Calculated properties

Q: What does DFT (LDA) give for the V_Sn⁰ defect (site 5 of 5) in CdSn7O8 [Amm2] (calculated in a cell of 32 atoms)?
A: The computed HOMO-LUMO gap is 0.000 eV.

Q: What does PET-OMAD-S (machine-learned potential) give for MgIrZn [I4mm]?
A: The Voigt–Reuss–Hill shear modulus is 57.88 GPa, the Hill Young's modulus EH is 148.4 GPa, the elastic tensor component C11 is 173.9 GPa, the elastic tensor component C12 is 109.0 GPa, the elastic tensor component C13 is 91.13 GPa and the elastic tensor component C33 is 121.5 GPa.

Task: estimate the DFT (r2SCAN) result for the Se_Cu⁰ defect in a sheet of Cu2Sb2Se5 (calculated in a cell of 36 atoms).
Answer: z_max − z_min of the atomic positions 6.829 angstrom, mean radial shift ⟨Δr⟩ of the defect's first neighbours (negative if inward) 0.119 angstrom and maximum host-atom displacement Δr_max 0.893 angstrom

Q: What does vdW-DF-cx give for the (100) face of Co4Ni3 [Immm] (6.1 Å slab)?
A: The WF is 4.10 eV.

Q: What does DFT-PBEsol give for KMnF3 (potassium manganese fluoride) [P2_1/m] (remark: not the ground state)?
A: The mean atomic volume is 14.5 Å³ per atom.
When KMnF3 (Pm-3m) is measured, the volume is 14.68 Å³/atom (240 K, diffraction).

Q: What does DFT-PBEsol give for Ag2GaGeTe4 [I-4]?
A: The density of states within about 0.4 eV of the Fermi energy is 0.314 states/eV per atom.

Q: What does MACE-MPA-0 (machine-learned potential) give for the Se_i⁰ defect in Sr2YAgSe4 [P2/m] (32-atom host supercell, chemical potentials taken from the elemental phases)?
A: The E_f is 0.93 eV.

Q: What does hybrid DFT (HSE06) give for Pd substituting for Co (7-fold site) in Ta4Co5Sb5 [I-4] (1 in 10)?
A: The computed largest Eg near the Fermi energy is 1.341 eV and the computed HOMO-LUMO gap is 0.000 eV.

Q: What does hybrid DFT (HSE06) give for In2BiS4 [Imma] (remark: doubtful: it includes the strain energy of another functional's geometry)?
A: The ΔHf is -0.43 eV/atom.

Task: estimate the DFT-PBEsol result for the (010) surface of Hf2N [Pnnm] (8.2 Å film).
Answer: density of states within about 0.2 eV of the Fermi energy 0.899 states/eV per atom

Task: estimate the DFT-PBEsol result for a neutral Cr vacancy (4-fold site) in Cr3AgO8 [P-1] (36-atom cell).
Answer: net magnetic moment of the simulation cell (spin only) 3 μ_B and largest local spin magnetic moment μ_spin 1.027 μ_B

Task: estimate the hybrid DFT (HSE06) result for SrScAgSSe2 [Cmcm].
Answer: ΔHf -1.61 eV/atom

Task: estimate the r2SCAN+SOC result for PdAg4Sn [C2/m] (remark: doubtful: it includes the strain energy of another functional's geometry).
Answer: ΔHf -0.07 eV/atom

Q: What does r2SCAN+rVV10 give for the (110) surface of YAg2In [Fm-3m] (9.7 Å film)?
A: The WF is 3.92 eV.

Task: estimate the v2-sregTM result for Pt2GeSi2 [P2_1/m].
Answer: density of states within about 0.2 eV of the Fermi energy 0.313 states/eV per atom

Q: What does DFT (r2SCAN) give for the Pd_i⁰ defect in Ti4PdS8 [C2/m] (26-atom host supercell, chemical potentials taken from the elemental phases)?
A: The E_f is 0.04 eV.

Q: What does DFT-PBEsol give for NbW3Al2N6 [R3]?
A: The density of states within about 0.4 eV of the Fermi energy is 0.408 states/eV per atom, the Voigt–Reuss–Hill shear modulus is 46.94 GPa, the Hill Young's modulus EH is 132.8 GPa, the elastic tensor component C11 is 345.8 GPa, the elastic tensor component C12 is 198.6 GPa and the elastic tensor component C13 is 189.7 GPa.

Q: What does PET-OMat-S (machine-learned potential) give for a neutral In vacancy (site 1 of 2) in CsTlIn2I4 [P2/m] (32-atom cell, from the pure elements)?
A: The E_f is 0.42 eV.

Q: What does DFT-PBEsol give for the (10-11) face of Ta2NbIn2Se6 [R32] (15.2 Å slab)?
A: The surface energy is 0.99 J/m2.

Task: estimate the DFT-PBEsol result for the Mg_Au defect in fcc gold (1 out of 27) (remark: doubtful).
Answer: energy of substitution -1.54 eV

Task: estimate the DFT-PBEsol result for a slab cut parallel to the (11-20) plane of LaZrPd2Sb2 (around 9 Å in thickness, indices relative to the ordered structure's axes, outermost La exchanged for Gd).
Answer: density of states within about 0.2 eV of the Fermi energy 0.979 states/eV per atom, degree of spin polarisation around EF -27.10 % and largest local spin magnetic moment μ_spin 6.972 μ_B

Task: estimate the DFT (r2SCAN) result for the (010) surface of La2IrPd [P21/m] (8.7 Å film).
Answer: WF 2.97 eV

Task: estimate the DFT (r2SCAN) result for Pt substituting for Pd (site 3 of 4) in CaMg2Pd9 [P4/mmm] (1 in 18).
Answer: unit cell dimension a 4.006 angstrom, length of lattice vector c 11.87 angstrom, ⟨d⟩ from the doped site to its 12 NNs 2.783 angstrom and relative change in mean atomic volume -0.027 %

Task: estimate the DFT-PBEsol result for LaRhGe [C2/m].
Answer: mean atomic volume 21.4 Å³ per atom

Task: estimate the v2-sregTM result for SrSe (strontium selenide) [P6_3/mmc].
Answer: computed band gap 1.83 eV
As measured, SrSe (NaCl type, Fm-3m) has an optical gap of 3.73 eV (300 K, absorption edge).

Q: What does DFT (r2SCAN) give for the (001) surface of AuCu3Al2 [I41/amd] (23.0 Å film)?
A: The WF is 4.63 eV.

Task: estimate the DFT-PBEsol result for the V_Si⁰ defect (site 2 of 2) in LuSi2NbO8 [I-4] (48-atom host supercell, chemical potentials taken from the elemental phases).
Answer: E_f 13.72 eV

Q: What does r2SCAN+rVV10 give for In substituting for Mg in MgZr3Ti2 [P4/mmm] (1 in 4)?
A: The density of states within about 0.4 eV of the Fermi energy is 1.050 states/eV per atom.

Task: estimate the DFT (r2SCAN) result for La2FePdO6 [R-3] (remark: not the ground state).
Answer: unit cell dimension a 5.679 angstrom and length of lattice vector c 13.36 angstrom

Q: What does MACE-MPA-0 (machine-learned potential) give for Tl5In3Zr2Te8 [P1]?
A: The mean atomic volume is 34.7 Å³ per atom.

Q: What does WC give for the V_Zr⁰ defect (site 2 of 2) in Zr2TiSiO8 [Cmm2] (calculated in a cell of 48 atoms)?
A: The net magnetic moment of the simulation cell (spin only) is 4 μ_B and the largest local spin magnetic moment μ_spin is 0.691 μ_B.

Q: What does hybrid DFT (HSE06) give for the (010) face of Li2NiO3 [C2/m] (12.6 Å slab)?
A: The magnetic moment is 0.11 μB/atom.